Y3Pt4Zn2 [C2/m]
functional: r2SCAN meta-GGA
K0: 114 GPa

YMgNiZn [F-43m]
functional: r2SCAN meta-GGA
K0: 76 GPa

Bi1 Sn5 [P6/mmm]
functional: r2SCAN meta-GGA
K0: 52 GPa

pyrochlore neodymium stannate
functional: r2SCAN meta-GGA
K0: 181 GPa
measured: bulk modulus 199.2 GPa (powder, ultrasonic resonance)

C1 Fe1 Sc2 Sn1 [P4/mmm]
functional: r2SCAN meta-GGA
K0: 111 GPa

MgHfPtGa [F-43m]
functional: r2SCAN meta-GGA
K0: 132 GPa

La1 Pd2 Sc1 Si2 [P-3m1]
functional: r2SCAN meta-GGA
K0: 114 GPa

Y8Ge5Se [I-4]
functional: r2SCAN meta-GGA
K0: 71 GPa

Al1 La14 Mg1 [P4/mmm]
functional: r2SCAN meta-GGA
K0: 27 GPa

SrMn2F6 [C2/m]
functional: r2SCAN+U
K0: 52 GPa

Ag8 Ga1 In2 [C2/m]
functional: r2SCAN meta-GGA
K0: 91 GPa

Ba2 S3 [I4_1md]
functional: r2SCAN+rVV10
K0: 40 GPa

Pt2 Sn3 Y3 [Cmcm]
functional: r2SCAN meta-GGA
K0: 100 GPa

C2 Sn1 Zr3 [P6_3/mmc]
functional: r2SCAN meta-GGA
K0: 158 GPa

copper niobate (CuNb2O6) [P-1]
functional: r2SCAN meta-GGA
K0: 110 GPa

La3Se2S [Immm]
functional: r2SCAN+rVV10
K0: 79 GPa

Al1 In4 Mg3 [I4/mmm]
functional: r2SCAN meta-GGA
K0: 49 GPa

Ga2 La2 Si1 [Cmcm]
functional: r2SCAN meta-GGA
K0: 71 GPa

Cr1 Fe1 Ta2 [Fm-3m]
functional: r2SCAN meta-GGA
K0: 232 GPa

Al3 N3 Sc2 Ti4 [C2/c]
functional: r2SCAN meta-GGA
K0: 144 GPa

Hf2 Pt3 [I4/mmm]
functional: r2SCAN meta-GGA
K0: 201 GPa

Ga2 Rh1 Sc4 Zn1 [R-3m]
functional: r2SCAN meta-GGA
K0: 98 GPa

B1 Rh2 Y1 [P6_222]
functional: r2SCAN meta-GGA
K0: 170 GPa

Nd4Sb3 [I-43d]
functional: r2SCAN+rVV10
K0: 67 GPa